Simulation summary

Compound; Space group; Case; Method; Remark; Result; lab value
ZrWMo4N6; P3m1; +2.4% uniaxial strain along [1-100]; r²SCAN; -; calculated band gap 0.00 eV; -
hexagonal Mn₆InSb; P6̄m2; spin-restricted; WC; doubtful: it includes the strain energy of another functional's geometry; energy relative to the ferromagnetic start 294.1 meV per Mn atom; -
C; Fd-3m; -; GGA-PBE; -; calculated smallest direct gap 5.587 eV; smallest direct gap 7.3 eV (diamond)
monoclinic ZnV₂O₆; C2/m; -; GGA-PBE; doubtful: this method may have relaxed the cell to another structure than the given one; calculated band gap 2.36 eV; ZnV2O6 (C2): optical gap 2.09 eV (from a Tauc plot for an indirect gap, at an unstated temperature, by diffuse reflectance, on a powder)
trigonal Te; P3₁21; -; PET-OMat-S (machine-learned potential); -; lowest optical phonon at the zone centre (negative if imaginary) 79.27 cm⁻¹; -
Y2TaNbO8; C2; -; GGA-PBE; -; formation energy -3.23 eV/atom; -
orthorhombic Zn₂Cd₄SeTe₅; Pmm2; biaxial ε∥ = +1.6%, (010) plane; PBE0@PBE; -; calculated smallest direct gap 1.937 eV; -
monoclinic In₆P₅As; Pm; biaxial ε∥ = +2%, (001) plane; GGA-PBEsol; -; "lattice constant a 7.384 Å; lattice constant b 4.267 Å; lattice constant c 10.12 Å; density 4.786 g/cm³; mean distance to the nearest neighbour 2.561 Å; shortest distance from In to its first shell of neighbours 2.547 Å"; -